Calculated properties

| formula | space group | case | measured | method | remark | result |
|---|---|---|---|---|---|---|
| tetragonal ordered Ge0.125Si0.875 | P-4m2, no. 115 | - | - | PET-OMAD-S (machine-learned potential) | - | Hill-averaged shear modulus G_H 49.32 GPa; Hill-averaged Young's modulus 124.0 GPa; c11 158.3 GPa; c12 36.07 GPa; c13 61.13 GPa; c33 132.3 GPa |
| hexagonal SrGe2 | P6/mmm, no. 191 | - | - | PBE | - | near-Fermi-level density of states (DOS, window half-width ≈ 0.2 eV) 0.431 states/eV per atom; ⟨v_F⟩ 7.628 10⁵ m/s |
| zinc blende CdSe | F-43m, no. 216 | - | CdSe (P63mc): volume = 28.05 Å³/atom (diffraction) | PBE | - | V/N 30 A^3/atom |
| tetragonal CuAl3 | P4/mmm, no. 123 | - | - | PBEsol | - | basal-plane ρλ 6.717 10⁻¹⁶ Ω m²; (ρλ)_c 8.996 10⁻¹⁶ Ω m² |
| antifluorite Mg2Si | - | - | smallest direct gap = 2.27 eV (antifluorite, E0 transition at k = 0, tentative assignment, electroreflectance) | HSE06@PBE | - | calculated minimum vertical band gap 2.560 eV |
| tetragonal Hf2Si | I4/mcm, no. 140 | - | - | PBEsol | - | basal-plane ρ_e-ph at room temperature 34.09 uOhm cm; phonon-limited resistivity along the c axis at room temperature 13.58 uOhm cm; electron-phonon interaction constant lambda 0.245; electron mean free path at room temperature 9.407 nm |
| hcp Cd | P6_3/mmc, no. 194 | under uniaxial strain of +0.8% in the [0001] direction | - | PBEsol | doubtful; without LO-TO splitting | highest phonon wavenumber at q = 0 (without LO–TO splitting) 90 cm-1 |
| geikielite (MgTiO3) | R-3 | at 2.5 GPa | - | PBEsol | - | Hill-averaged shear modulus G_H 92.19 GPa; Hill-averaged Young's modulus 237.2 GPa; c11 344.5 GPa; c12 154.9 GPa; c13 102.8 GPa |
| NaCl-type CaS | - | -1.6% (111) biaxial strain | unstrained CaS (Fm-3m): volume = 23.03 Å³/atom (diffraction) | LDA | - | V/N 21 A^3/atom |
| tetragonal ordered CuIn0.5Ga0.5Te2 | I-4, no. 82 | - | - | PBEsol | - | V/N 28 A^3/atom |
| cubic perovskite CsCdBr3 | Pm-3m | - | - | PBEsol | - | min. optical phonon freq. at Γ (imag. as negative) 33.14 cm-1 |
| A15 V3Sb | Pm-3n | - | volume = 15.07 Å³/atom (diffraction) | PBEsol | - | V/N 14 A^3/atom |
| ZnTe | - | +3% strain along the [111] axis, no transverse cell relaxation | unstrained ZnTe (zinc blende, F-43m): hole mass = 0.6 m_e (single value) | vdW-DF-C09 | - | hole conductivity effective mass (directional harmonic mean) 0.176 m0; ΔE vs. the undeformed cell 6.949 meV per atom; uniaxial tensile stress (negative in compression) 2.523 GPa |
| rhombohedral Hf2TiB6 | R-3m, no. 166 | - | - | PBEsol | - | calculated E_g 0.0 eV |
| TiNbCP | P4/mmm | - | - | PBE | - | bulk modulus B 197 GPa |
| wurtzite BeO | P6_3mc, no. 186 | pressure: 3 GPa | BeO (P63mc) at ambient pressure: band gap = 10.5 eV (300 K, average over anisotropy) | TASK | - | calculated minimum vertical band gap 10.03 eV |
| tetragonal YLuV2O8 | I-4m2, no. 119 | - | - | LDA | - | Hill-averaged shear modulus G_H 56.65 GPa; Hill-averaged Young's modulus 151.6 GPa; highest Gamma-point phonon wavenumber of the calculated cell 908.8 cm-1; mixing energy relative to LuVO4 and YVO4 in the I41/amd structure 1.337 meV per atom; Poisson's ratio (Hill) 0.338; longitudinal sound speed in the polycrystalline material 6.484 km/s |
| γ-CuBr | - | pressure: 0.5 GPa | CuBr (F-43m) at ambient pressure: volume = 23.03 Å³/atom (diffraction) | GFN1-xTB (tight binding) | - | V/N 24 A^3/atom |
| Pd | - | +1.5% (001) biaxial strain | unstrained Pd (Fm-3m): plasma energy = 6.5 eV (crystalline, Drude fit), plasma energy = 5.46 eV (Drude fit by eye to infrared optical constants) | WC | - | near-Fermi-level density of states (DOS, window half-width ≈ 0.2 eV) 2.141 states/eV per atom; ⟨v_F⟩ 2.948 10⁵ m/s; Drude ħω_p (rms average over x, y and z) 7.360 eV; ħω_p,ab 7.366 eV; free-carrier plasma energy in the c direction 7.348 eV; orientation-averaged ρλ product 4.128 10⁻¹⁶ Ω m² |
| tetragonal ordered InP0.5As0.5 | P-4m2, no. 115 | - | - | PET-OMAD-S (machine-learned potential) | - | bulk modulus B 59 GPa |
| AlN | - | under uniaxial strain of -0.75% in the [11-20] direction | unstrained AlN (P63mc): volume = 10.43 Å³/atom (diffraction) | TPSS | - | V/N 10 A^3/atom |
| B2 CuZn | - | - | shear modulus = 36.9 GPa (298 K, Hill average of single-crystal elastic constants, ultrasonic), C11 = 129.1 GPa (single crystal), C12 = 109.7 GPa (experiment), C44 = 82.4 GPa (298 K, adiabatic), Poisson's ratio = 0.356 (298 K, adiabatic, Hill average of single-crystal elastic constants, ultrasonic); CuZn (bcc): Young's modulus = 98.067 GPa (polycrystal) | SevenNet-0 (machine-learned potential) | - | Hill-averaged shear modulus G_H 13.89 GPa; Hill-averaged Young's modulus 40.06 GPa; c11 118.4 GPa; c12 114.9 GPa; c44 38.40 GPa; Poisson's ratio (Hill) 0.443 |
| tetragonal InAl2N3 | I-4m2, no. 119 | under biaxial strain of -4.5% in the (001) plane, other dimensions fixed | - | optB88-vdW | - | electron effective mass m* 0.26 m0 |
| fluorite-type PtGa2 | Fm-3m | - | - | PBE | - | near-Fermi-level density of states (DOS, window half-width ≈ 0.2 eV) 0.412 states/eV per atom; ⟨v_F⟩ 9.889 10⁵ m/s |